Computed values

Formula, Space group, System, Theory, Remark, Cell volume per atom [Å^3/atom], measured
CdHgBr4, P-4m2, -0.75% biaxial strain in the (001) plane, PET-MAD-S 1.6+D3(BJ) (machine-learned potential), -, 32.5, -
CoCuAl3, "P3m1, #156", -1% (11-20) biaxial strain, EAM (force field), -, 15.7, -
ZrTaC2, P4/mmm, -, DFT-PBE, -, 12.0, -
ZnCd2S2Se, "P3m1, #156", -, RPBE, -, 26.2, -
α-cristobalite SiO2, P41212, +1% biaxial strain in the (100) plane, Tersoff (force field), -, 15.5, unstrained SiO2 (P41212): volume = 14.35 Å³/atom (diffraction)
MnFePt6, "P4/mmm, #123", +0.5% uniaxial strain parallel to [110], DFT-r2SCAN, -, 14.9, -
K2TaNbO6, P4mm, -1.5% uniaxial strain along [100], DFT-PBE, -, 13.2, -
Ta4N5, "I4/m, #87", -2% (110) biaxial strain, SevenNet-l3i5 (machine-learned potential), -, 11.1, -
MgSnAs2, "P3m1, #156", -, revPBE, -, 30.0, -
HfPtS4, P2/m, +1.5% uniaxial strain along [100], PET-MAD-S 1.6+D3(BJ) (machine-learned potential), -, 20.8, -
BaSr2Hf3O9, P4/mmm, -, SevenNet-l3i5 (machine-learned potential), -, 14.4, -
MnCoPdNi, "Pmmm, #47", -, MACE-MPA-0 (machine-learned potential), -, 12.8, -
BaRbFe4As4, "Cmmm, #65", ferromagnetic, DFT-PBE, -, 20.1, -
LiVO2, "R3m, #160", -, MACE-MPA-0 (machine-learned potential), doubtful: it relaxed to a cell whose proportions differ from the given one's by over 8%, 9.9, -
AuSn2, "Fm-3m, #225", -, DFT-PBEsol, -, 24.8, AuSn2 (Pbca): volume = 23.72 Å³/atom (diffraction)
Cs2SnPbI6, "P4/m, #83", -, PET-OMAD-S (machine-learned potential), -, 45.9, -